DFT results

DFT-PBEsol run on InScMn2O6 (P-3m1, #164), under biaxial strain of -1.2% in the (0001) plane finished: magnetic moment = 0.74 μ_B/atom
rev-vdW-DF2 run on SnBi2Sb2Te7 (P3m1, #156) finished: volume = 33.4 Å^3/atom
DFT-PBEsol run on YScAlN3 (I4mm, #107) finished: mass per unit volume = 4.815 g/cm3, mean nearest-neighbor separation = 2.063 Å, lattice parameter a = 3.234 Å, cell length c = 13.38 Å, ⟨d⟩ from the Al site to its 6 NNs = 2.205 Å
MACE-MPA-0 (machine-learned potential) run on GeSi2O6 (C222, #21) finished: volume = 14.8 Å^3/atom
MACE-MPA-0 (machine-learned potential) run on Pt3CuAl4 (R3, #146) finished: Hill-averaged shear modulus G_H = 62.34 GPa, Hill Young's modulus E_H = 167.0 GPa, elastic stiffness c11 = 266.6 GPa, elastic stiffness c12 = 139.3 GPa, elastic stiffness c13 = 125.1 GPa, elastic stiffness c33 = 249.6 GPa
DFT-PBEsol run on Sr2TiPbO6 (Fm-3m, #225) finished: bulk elastic modulus = 153 GPa
PBEsol+SOC run on TlP (thallium phosphide) (Pm-3m, #221) finished: DOS near E_F (about ±0.2 eV) = 0.614 states/eV per atom
DFT-r2SCAN run on Cu2CdSnO4 (P-3m1), at 5 GPa (remark: doubtful) finished: near-E_F spin polarization = -76.11 %
DFT-PBEsol run on TlScS2 (P63/mmc, #194), under biaxial strain of -1% in the (0001) plane finished: volume = 21.9 Å^3/atom
HSE06@PBE run on Sn3PbO4, sheet, +0.8% uniaxial strain in its plane, at right angles to a shortest lattice vector (remark: doubtful) finished: ionisation energy = 6.06 eV
DFT-PBEsol run on LuTa3O9 (P21/m), -0.75% biaxial strain in the (100) plane (remark: doubtful) finished: hole conductivity effective mass (directional harmonic mean) = 1.121 m0
DFT-PBE run on ZnSe (zinc selenide) finished: bulk elastic modulus = 56 GPa; vs measured: bulk modulus 62 GPa (zincblende, ultrasonic)
DFT (LDA) run on wurtzite magnesium telluride, under biaxial strain of -1.2% in the (0001) plane finished: mean in-plane stress (negative in compression) = -0.601 GPa
DFT-PBE run on Hf2TiVO8 (Cm, #8), under biaxial strain of +2% in the (100) plane finished: magnetic moment = 0.08 μ_B/atom
DFT-r2SCAN run on Ag11CuSn4 (Fmm2, #42), under biaxial strain of +3% in the (010) plane finished: DOS near E_F (about ±0.4 eV) = 0.255 states/eV per atom, total energy per atom referenced to zero strain = 12.65 meV atom⁻¹, mean in-plane stress (negative in compression) = 3.564 GPa
DFT-PBEsol run on CrFeSeTe (P3m1, #156) finished: lattice parameter a = 3.853 Å, cell length c = 5.324 Å, mass per unit volume = 7.629 g/cm3, mean nearest-neighbor separation = 2.508 Å
DFT-PBEsol run on HfTiSe4 (P-4m2), at 6 GPa finished: volume change = -5.796 %
rev-vdW-DF2 run on MoWTe4 (C2/m, #12), [010] axis strained by +3.6%, remaining dimensions unchanged (remark: doubtful) finished: average electron effective mass = 0.62 m0
DFT-r2SCAN run on TiVO4 (P21/m, #11) finished: hole conductivity effective mass (directional harmonic mean) = 5.958 m0, maximum atom-resolved spin moment = 0.989 μB
DFT-r2SCAN run on YGaO3 (R-3), R-3 order with 43% unlike pairs finished: average electron effective mass = 0.39 m0
DFT-PBEsol run on ScPb2TaO6 (Amm2, #38), -0.5% uniaxial strain parallel to [001] finished: lowest ω_opt(Γ) (< 0 if imaginary) = 43.30 1/cm
GFN1-xTB (tight binding) run on CoNi3GeSi3 (Pm, #6) (remark: doubtful: it relaxed to a cell whose proportions differ from the given one's by over 8%) finished: volume = 13.2 Å^3/atom
DFT (LDA) run on Zr3Si3N8 (R3) (remark: doubtful: it includes the strain energy of another functional's geometry) finished: ΔH_f = -1.50 eV/atom
DFT-PBEsol run on CuGaF4 (R-3m, #166), lattice fixed to that of CuInF4 finished: mean nearest-neighbor separation = 2.089 Å, ⟨d⟩ from the Ga site to its 8 NNs = 2.147 Å
DFT (LDA) run on TaNbSe3 (P21/m), at 2 GPa finished: calculated band gap E_g = 0.00 eV
DFT-PBEsol run on MoAl2 (I4/mmm, #139) finished: DOS near E_F (about ±0.2 eV) = 0.893 states/eV per atom, mean Fermi velocity ⟨v_F⟩ = 3.092 10⁵ m/s
DFT-PBE run on L10 IrMn (P4/mmm, #123) finished: lattice parameter a = 2.710 Å, cell length c = 3.610 Å, mass per unit volume = 15.48 g/cm3, mean nearest-neighbor separation = 2.632 Å; vs measured: a = 2.726, c = 3.643 Å (diffraction)
rev-vdW-DF2 run on GeBi2Sb2Te7 (P3m1, #156), +1.5% (0001) biaxial strain, out-of-plane dimension fixed (remark: doubtful: the gap is so narrow that the bands may be inverted) finished: average electron effective mass = 0.11 m0
PBE+U run on Ca2GdTaO6 (P21/c) finished: lattice parameter a = 5.651 Å, b = 5.899 Å, cell length c = 9.931 Å, β (conventional cell) = 124.6 deg
vdW-DF-C09 run on SrAuAs (P63/mmc, #194), +3% (10-10) biaxial strain, out-of-plane dimension fixed finished: lowest ω_opt(Γ) (< 0 if imaginary) = 42.13 1/cm
AM05 run on NaBaHfBiO6 (F-43m, #216) finished: volume = 14.2 Å^3/atom
PBEsol+D3 run on AlInN2 (P2/m, #10), 56% unlike-species pairs, P2/m ordering (remark: doubtful: it includes the strain energy of another functional's geometry) finished: relative energy vs. the Pm ordering with 44% heteroatomic pairs = 12.40 meV atom⁻¹